Calculated properties

KBiF6 (potassium hexafluorobismuthate) in P312, No. 149 by r²SCAN (remark: doubtful: it relaxed to a cell whose proportions differ from the given one's by over 8%) => computed energy gap 4.12 eV
Ca2Pd2Cd in Immm by r2SCAN+D3(BJ)-ATM => formation energy from the elements -0.68 eV per atom
YRuO3 in Pnma by HSE06 (remark: doubtful) => computed energy gap 1.34 eV [experimental value: band gap = 0.07 eV (temperature dependence of resistivity)]
AlMn2LaMg in F222, No. 22 by LDA => DOS within ~0.4 eV of E_F 0.929 states/eV per atom, spin polarisation in the vicinity of the Fermi level -0.81 %, maximum local spin moment 1.327 μB
Sn2Pb2Se2STe in Cm, No. 8, +2% (001) biaxial strain by HSE06 => computed lowest direct bandgap 0.619 eV, total energy per atom referenced to zero strain 3.778 meV/atom, mean biaxial stress (tension positive) 0.906 GPa
GeSiO4 in Pmmm by PBEsol => computed lowest direct bandgap 2.944 eV
SiO2 in P6322 by HSE06 => computed energy gap 7.30 eV [experimental value: SiO2 (hexagonal, P3121): band gap = 8.9 eV (direct)]
PbAs2Te4 in R-3m, No. 166 by r2SCAN+rVV10 => formation energy from the elements -0.10 eV per atom
Tl2PdHgCl6 in C2/m by PBEsol (remark: doubtful) => m_h* (harmonic average over directions) 1.352 m_e
AlY2N3 in P-3m1, No. 164 by PBEsol => C33 378.8 GPa, C44 109.5 GPa, Poisson's ratio (Voigt–Reuss–Hill average) 0.278, isotropic aggregate V_P 7.538 km/s, polycrystalline shear wave velocity 4.182 km/s, Debye temperature (elastic) 600.9 K
SnGeSe4 in P-42c, No. 112 by PBEsol => lattice constant a 5.840 Å, lattice constant c 9.928 Å, density ρ 4.976 g/cc, average nearest-neighbor distance 2.405 Å, Se–neighbour distance averaged over the 2 closest atoms 2.468 Å
Ag3Ti in P63/mmc, No. 194 by SCAN+rVV10 => average volume per atom 16.9 Å³/atom
Bi2Ni2LaMg in P-3m1, No. 164 by TM => formation energy from the elements -0.41 eV per atom
RuRb2O2Cl4 in I4/mmm, No. 139 by evGW@r2SCAN => computed energy gap 5.18 eV
Ti4BN3 in R-3m, No. 166 by PBEsol (remark: without LO-TO splitting) => maximum zone-center phonon frequency (no LO-TO splitting) 725 1/cm
RuMo2NbN4 in P3m1, No. 156 by PBEsol => C33 606.0 GPa, C44 126.8 GPa, Poisson's ratio (Voigt–Reuss–Hill average) 0.291, isotropic aggregate V_P 7.444 km/s, polycrystalline shear wave velocity 4.038 km/s, Debye temperature (elastic) 622.5 K
RuIr in R-3m, No. 166 by LDA => DOS within ~0.2 eV of E_F 0.876 states/eV per atom, mean magnitude of the group velocity on the Fermi surface 7.210 10⁵ m/s, direction-averaged Drude plasma frequency 10.09 eV, ω_p (basal plane) 10.26 eV, c-axis Drude plasma frequency 9.730 eV, ⟨ρλ⟩ (orientational average) 3.957 10⁻¹⁶ Ω m²
GaAl3Sr2S4Se4 in Pm, No. 6 by PBEsol => average ε_∞ 5.467, n_∞ (orientational average) 2.338
HRhSe2 in Pmn21, No. 31 by LDA => formation energy from the elements -0.27 eV per atom
Cu3KSSe in P3m1, No. 156 by PBEsol => formation energy from the elements -0.42 eV per atom
GaNaGeSeS3 in P1, No. 1 by r²SCAN => average ε_∞ 4.726, n_∞ (orientational average) 2.174
Zn3Mg3GeO8 in C2/m, No. 12 by r2SCAN+D3(BJ)-ATM => average ε_∞ 3.566, n_∞ (orientational average) 1.888
SrHgSi in P63/mmc by PBEsol (remark: without LO-TO splitting) => maximum zone-center phonon frequency (no LO-TO splitting) 267 1/cm
GaAlAs2 in P21/m, on the lattice of GaAlP2 by PBEsol (remark: doubtful: this method may have relaxed the cell to another structure than the given one) => computed energy gap 0.00 eV